First-principles data

Formula & Space group & Case & experiment & Method & Remark & Result \\
\hline
Na2Te & Fm-3m & (110) surface, 15.5 Å film & - & revPBE+D3(BJ) & - & ionization potential (IP) 4.57 eV \\
WN & P63mc & - & WN (phase not stated): formation enthalpy -24 kJ/mol, or -0.124 eV/atom & PET-OMAD-S (machine-learned potential) & - & E_f -0.25 eV per atom \\
rhombohedral Bi2Ag4Ca & R-3m, #166 & - & - & GGA-PBE & - & atomic volume 23.8 A^3/atom \\
monoclinic Cr3Se4 (001) surface & C2/m, #12 & film 11.2 angstroms in thickness & - & GGA-PBEsol & - & net magnetization 1.39 μB per atom \\
monoclinic NaSbO2 & C2/c, #15 & - & - & MACE-MPA-0 (machine-learned potential) & - & bulk modulus B_0 37 GPa \\
orthorhombic NiTiSi2 (100) surface & Pmn2_1, #31 & film 5.7 angstroms in thickness & - & LDA & doubtful: it includes the strain energy of another functional's geometry & surface energy γ 1.81 J/m² \\
Hf3TaS3Se5 & - & Cl substituting for S (site 3 of 3) in a sheet, 16.7% Cl & - & LDA & - & WF 5.15 eV \\
monoclinic B12GeC2 & Cm, #8 & - & - & MACE-MPA-0 (machine-learned potential) & - & bulk modulus B_0 202 GPa \\
PbSnSSe & Pmm2 & Bi substituting for Se, 1 in 8 & - & PET-OMat-S (machine-learned potential) & - & substitutional energy 1.84 eV \\
cubic AlNiCoRu (110) surface & F-43m, #216 & film 8.1 angstroms in thickness & - & PET-OMat-S (machine-learned potential) & - & surface energy γ 2.01 J/m² \\
cubic ordered Hf0.25Zr0.75N & Pm-3m, #221 & titanium substituting for hafnium, 1 of 4 replaced & - & r²SCAN & - & density of states N(E) averaged over approximately E_F ± 0.4 eV 0.311 states/eV per atom \\
In2GaTe3 & Immm & (100) surface, 4.3 Å film & - & r²SCAN & - & WF 4.79 eV \\
cubic AgYCs2F6 (110) surface & Fm-3m, #225 & film 10.0 angstroms in thickness & - & rev-vdW-DF2 & - & computed minimum direct band gap 2.375 eV \\
monoclinic Al4PAs2Sb & Pm, #6 & germanium substituting for antimony, 1 of 4 replaced & - & PET-OMat-S+D3(BJ) (machine-learned potential) & - & substitutional energy 0.53 eV \\
cubic CsPbCl3 & Pm-3m & - & - & HSE06@PBE & - & computed band gap 2.53 eV \\
hexagonal WO3 & P6/mmm, #191 & neutral vacant tungsten site, 24-site supercell & - & LDA & doubtful: the moment doesn't fit the electron count, so bands are partly filled on this k-mesh & M_tot per cell 2.499 Bohr magnetons; largest on-site spin moment 0.341 Bohr magnetons \\
Ga3AlN4 & Pm & - & - & GGA-PBE & - & bulk modulus B_0 178 GPa \\
Nb3Co8Al & C2/m & - & - & GGA-PBE & - & E_f -0.25 eV per atom \\
tetragonal ordered Si0.5Sn0.25Ge0.25 & P-4m2, #115 & neutral germanium-on-silicon antisite defect, 32-site supercell & - & GGA-PBE & - & mean radial shift ⟨Δr⟩ of the defect's first neighbours (negative if inward) 0.043 angstrom; largest displacement of a host atom 0.045 angstrom \\
tetragonal LiInO & P4/mmm, #123 & zinc substituting for indium, biaxially strained by -1.5% in the ordered crystal's own (001) plane, 1 out of 8 & - & rev-vdW-DF2 & doubtful: it includes the strain energy of another functional's geometry & substitutional energy -0.27 eV \\
triclinic SnMg4GeSi2N8 & P1, #1 & neutral vacant silicon site (site 1 of 2), 32-site supercell & - & GGA-PBEsol & - & M_tot per cell 2 Bohr magnetons; largest on-site spin moment 0.547 Bohr magnetons \\
rhombohedral AlYO3 & R-3c, #167 & - & AlYO3 (P63/mmc): volume 12.34 Å³/atom (diffraction) & LDA & - & atomic volume 9.7 A^3/atom \\
rhombohedral graphite (C) & R-3m & sheet, 2 layers & C (graphene, P63/mmc): work function 4.34 eV (monolayer, film) & LDA & doubtful & WF 4.52 eV \\
rhombohedral WSSe & R3m, #160 & 2D sheet, 3-layer stack & WSSe (alloy, P63/mmc): optical gap 1.77 eV (1 layer, micro-photoluminescence peak) & PBE+D3(BJ) & - & computed minimum direct band gap 0.733 eV \\